According to r²SCAN, ZrCo5Zn7 (Imm2) has a calculated band gap of 0.0 eV.

According to r²SCAN+rVV10, hexagonal BaPtSb (P-6m2, no. 187) has a formation energy of -1.1 eV atom⁻¹.

At the r²SCAN level, cubic V6IrAl (Pm-3, no. 200) shows an atomic volume of 13 Å³/atom.

At the HSE level, orthorhombic BaMnO(BO3) (Pnma, no. 62) shows a calculated band gap of 3.4 eV.

At the r²SCAN level, trigonal LaCuZnAs2 (P3m1, no. 156) shows a G-modulus of 20.4 GPa, an E-modulus of 56.5 GPa, a Poisson's ratio of 0.38, a theoretical density of 6.56 g/cm³, an inverse volume compressibility of 80.0 GPa and a universal anisotropy index A^U of 21.

According to r²SCAN+U, triclinic MgNiP2O7 (P-1, no. 2) has an elastic stiffness C24 of -1.6 GPa, an elastic stiffness C25 of 17.8 GPa, an elastic stiffness C26 of 12.2 GPa, an elastic stiffness C34 of 1.2 GPa, an elastic stiffness C35 of 4.8 GPa and an elastic stiffness C36 of -8.8 GPa.

According to r²SCAN, orthorhombic TaReSi (Ima2, no. 46) (remark: metallic, and in good metals electrons carry most of the heat) has a bulk-to-shear modulus ratio of 2.20, a longitudinal speed of sound of 5.47 km s⁻¹, a speed of sound (transverse waves) of 2.91 km s⁻¹, a vm of 3.25 km s⁻¹, a Debye temperature of 393 K and a minimal lattice thermal conductivity (k_min) of 1.0 W/mK. Experiment gives it a Debye temperature of 338 K (orthorhombic TiFeSi type, ceramic, calorimetric, low-temperature specific heat).

At the r²SCAN+rVV10 level, monoclinic Ge3Se2I2 (C2/m, no. 12) shows a me*[010] of 0.15 m_e, an electron mass 4° off the a-axis of 0.18 m_e and a me* at 4° from the ab-plane normal of 8.4 m_e.

According to r²SCAN, tetragonal CaY5Mg4 (P4/mmm, no. 123) has a plasma energy of 2.00 eV, a r.m.s. Fermi speed of 2.35 ×10⁵ m/s, a ρλ of 33.2 ×10⁻¹⁶ Ω m², a lowest Drude plasma frequency of 1.48 eV, a plasma frequency along the direction where it is highest of 2.21 eV and a best-axis ρλ of 27.7 ×10⁻¹⁶ Ω m².

At the r²SCAN level, trigonal Nb3V8In (P3m1, no. 156) shows a formation energy of 0.0 eV atom⁻¹.

At the r²SCAN level, hexagonal Hf6NiGa2 (P-62m, no. 189) shows an electronic density of states N(EF) with SO coupling of 0.83 per eV per atom.

According to r²SCAN+U, rhombohedral LaCoO3 has an electron band mass of 0.80 m_e.

At the r²SCAN+rVV10 level, RbZnInCl6 (P-31c) shows a zz component of the Cl electric-field-gradient tensor in its principal axis system of -10.2 ×10²¹ V/m², an EFG asymmetry parameter η at the Cl site of 0.73, an unsigned quadrupole coupling constant (QCC) of Cl of 20.1 MHz and a position of the highest-frequency peak in the chlorine NQR spectrum of 10.9 MHz.

At the r²SCAN level, Ti2MoCu (P4/mmm) shows a number of 3d electrons per titanium atom in filled states of 2.9, a centroid of the occupied Ti 3d PDOS (EF = 0) of -1.65 eV, a number of 4d electrons per molybdenum atom in filled states of 5.6, a centroid of the occupied Mo 4d PDOS (EF = 0) of -1.85 eV, a number of 3d electrons per copper atom in filled states of 9.6 and a centroid of the occupied Cu 3d PDOS (EF = 0) of -3.46 eV.

According to r²SCAN, tetragonal Hf2WIn (P4/mmm, no. 123) has a zz component of the In electric-field-gradient tensor in its principal axis system of -2.54 ×10²¹ V/m², an EFG asymmetry parameter η at the In site of 0.00, an unsigned quadrupole coupling constant (QCC) of In of 47.5 MHz and a position of the highest-frequency peak in the indium NQR spectrum of 7.91 MHz.

At the r²SCAN level, monoclinic Cs2Rb2PtO4 (C2/m, no. 12) shows a formation energy relative to the convex hull of 0.0 meV atom⁻¹, a cohesive energy (E_coh) of 3.44 eV atom⁻¹, a theoretical density of 5.65 g/cm³ and an energy of formation including the spin-orbit interaction of -1.235 eV atom⁻¹.

According to HSE, cubic TiCoZnAl (F-43m, no. 216) has a calculated band gap of 0.0 eV.

According to r²SCAN, orthorhombic Rh4SnAs3 (Imm2, no. 44) has an atomic volume of 16 Å³/atom.

According to r²SCAN, tetragonal La5CuS8 (I-4, no. 82) has a normalized first moment of the occupied S 3p projected density of states about the VBM of -2.82 eV.

According to r²SCAN, orthorhombic W2RhIr (Pmmm, no. 47) has an atomic volume of 15 Å³/atom.

According to r²SCAN, Sn-119 Mossbauer data on tetragonal La2Cu3SnGe4 (P-4m2, no. 115) has an isomer shift (IS) at the Sn site relative to CaSnO3 or SnO2 of 1.98 mm/s, an electric quadrupole splitting at the tin nucleus of 0.98 mm/s, a zz component of the Sn electric-field-gradient tensor in its principal axis system of -11.8 ×10²¹ V/m² and an EFG asymmetry parameter η at the Sn site of 0.00.

At the r²SCAN level, LaNi6Si4 (P-6m2) shows a formation energy of -0.6 eV atom⁻¹.

According to HSE, monoclinic Ba2Bi2O2Se3 (C2/m, no. 12) has a calculated direct gap Eg^dir of 1.93 eV, a bandgap calculated with spin–orbit coupling (SOC) of 1.42 eV and a calculated minimum vertical band gap in the presence of SOC of 1.42 eV.

At the r²SCAN level, TiInBi (Fddd) shows a formation energy of -0.1 eV atom⁻¹.